Crystal; Symmetry; Case; Theory; Remark; Result; experiment
hcp Ag; P63/mmc; +3% uniaxial strain along [1-100]; r2SCAN; without LO-TO splitting; highest zone-center phonon 166 cm-1; -
C; Fd-3m; +0.8% biaxial strain in the (001) plane; PBEsol; -; "density 3.514 g/cm³; mean distance to the nearest neighbour 1.545 Å; shortest distance from C to its first shell of neighbours 1.545 Å; longest distance from C to its first shell of neighbours 1.545 Å; strain normal to the (001) plane -0.211 %"; unstrained C (diamond, Fd-3m): density 3.515 g/cm³ (293 K)
MoTaW2; P4mm; -; r2SCAN; -; elastic Debye temperature 362.5 K; -
vacancy-ordered double perovskite Rb2TiCl6; Fm-3m; -; r2SCANh; -; calculated band gap 3.3 eV; -
CaGaSiH; P3m1; -; HSE06@PBE; -; calculated smallest direct gap 1.814 eV; -
C1 Si1; P-6m2, no. 187; under biaxial strain of -1% in the (0001) plane; HSE06; -; calculated smallest direct gap 2.749 eV; unstrained C1 Si1 (3C, F-43m): smallest direct gap 6.0 eV (298 K)
antifluorite Ca2Si; -; -; PET-MAD-S 1.6 (machine-learned potential); -; "mean lattice thermal conductivity at 300 K 8.553 W/(m K); mean lattice thermal conductivity at 300 K with a single isotope of each element 8.799 W/(m K)"; -
half-Heusler LiZnAs; F-43m; -2% biaxial strain in the (001) plane; TPSS; -; "energy relative to the unstrained cell 7.901 meV/atom; mean in-plane stress, positive in tension -2.524 GPa"; -
ordered K0.25Na0.75I; Pm-3m, no. 221; -; PET-OMAD-S (machine-learned potential); -; "transverse speed of sound in a polycrystal 1.449 km/s; elastic Debye temperature 145.5 K"; -
C1 N1 Na1 O1; R3m, no. 160; under biaxial strain of +2% in the (0001) plane; optB88-vdW; -; hole mass (harmonic mean over directions) 2.472 m_e; -
HfPtSi; F-43m; -; LDA; -; "hole mass (harmonic mean over directions) 0.448 m_e; shear modulus (Hill average) 72.77 GPa; Young's modulus (Hill average) 192.9 GPa; elastic constant C11 256.6 GPa; elastic constant C12 148.5 GPa"; -
AuGaPAs; P3m1; -; SevenNet-0 (machine-learned potential); "doubtful: it relaxed to a cell whose proportions differ from the given one's by over 8%; without LO-TO splitting"; highest zone-center phonon 322 cm-1; -
Ge1 Pt2 Si1 Ti2; P-4m2, no. 115; strained +2.25% in shear between [001] and [110]; GW (G0W0 from PBEsol); -; calculated smallest direct gap 1.195 eV; -
cubic GaAs; -; pressure: 2 GPa; PET-OMat-S+D3(BJ) (machine-learned potential); -; volume 22 Å³/atom; GaAs (F-43m) at ambient pressure: volume 22.59 Å³/atom (diffraction)
β-cristobalite SiO2; I-42d, no. 122; ε_[001] = +2%, uniaxial; PBE; -; hole mass (harmonic mean over directions) 3.335 m_e; -
wurtzite ZnS; -; ε_[0001] = -1%, uniaxial; PBEsol; -; "lattice constant a 3.793 Å; lattice constant c 6.149 Å; density 4.223 g/cm³; mean distance to the nearest neighbour 2.315 Å; shortest distance from S to its first shell of neighbours 2.315 Å; longest distance from S to its first shell of neighbours 2.318 Å"; "unstrained ZnS (wurtzite 2H, P63mc): density 4.084 g/cm³ (X-ray density); unstrained ZnS (wurtzite, P63mc): a = 3.82, c = 6.26 Å (300 K)"
hexagonal close-packed Re; -; under biaxial strain of -1.5% in the (10-10) plane; LDA+SOC; doubtful; mean Fermi velocity 4.889 10⁵ m/s; -
Ag1 Cu1 Ti2; P4/mmm, no. 123; -; PBEsol; -; formation energy 0.0 eV/atom; -
KBiS2; R-3m; -; PBEsol; -; "shear modulus (Hill average) 24.57 GPa; Young's modulus (Hill average) 61.71 GPa; elastic constant C11 81.04 GPa; elastic constant C12 22.90 GPa; elastic constant C13 26.77 GPa"; -
Na1 Sb1 Se2; R-3m, no. 166; -; rSCAN; -; volume 26 Å³/atom; -
TaWMoRu; F-43m; -; MACE-MPA-0 (machine-learned potential); without LO-TO splitting; highest zone-center phonon 214 cm-1; -
rock-salt CaS; Fm-3m; -1% uniaxial strain along [001]; PBEsol; -; "hole mass (harmonic mean over directions) 0.470 m_e; shear modulus (Hill average) 42.76 GPa; Young's modulus (Hill average) 104.8 GPa; energy relative to the unstrained cell 0.975 meV/atom; uniaxial stress, positive in tension -1.410 GPa"; -
C1 Hf2 O1; R3m, no. 160; -; SevenNet-0 (machine-learned potential); doubtful: it relaxed to a cell whose proportions differ from the given one's by over 8%; lowest optical phonon at the zone centre (negative if imaginary) 68.90 cm⁻¹; -
La2 O2 Te1; I4/mmm, no. 139; -; PBEsol; -; "lowest optical phonon at the zone centre (negative if imaginary) 76.22 cm⁻¹; mean lattice thermal conductivity at 300 K 8.092 W/(m K); lattice thermal conductivity across the c axis at 300 K 9.936 W/(m K); lattice thermal conductivity along the c axis at 300 K 4.404 W/(m K); mean lattice thermal conductivity at 300 K with a single isotope of each element 8.325 W/(m K)"; -